SrS3 (P-421m) was studied in r²SCAN, where its cell volume per atom equals 23 A^3/atom. Within vdW-DF3-opt2, PbGe2S3 (Cmc21) is found to have a cell volume per atom of 23 A^3/atom. NbSe2Cl2 (P-1) was studied in vdW-DF-cx, where its cell volume per atom equals 23 A^3/atom. Experiment gives it a volume of 23.68 Å³/atom (diffraction). AuPH2 (R32) was studied in r2SCAN+rVV10, where its cell volume per atom equals 19 A^3/atom. Within r2SCAN+rVV10, MgNaPO4 (Pc) is found to have a cell volume per atom of 14 A^3/atom. Experiment gives MgNaPO4 (P212121) a volume of 10.93 Å³/atom (diffraction). Within r2SCAN+D4, RhI2Br (C2/m) is found to have a cell volume per atom of 31 A^3/atom. Th2IrSi3 (Imm2) was studied in r²SCAN, where its cell volume per atom equals 21 A^3/atom. Within r²SCAN, Sr3YRhO6 (R-3c) is found to have a cell volume per atom of 14 A^3/atom.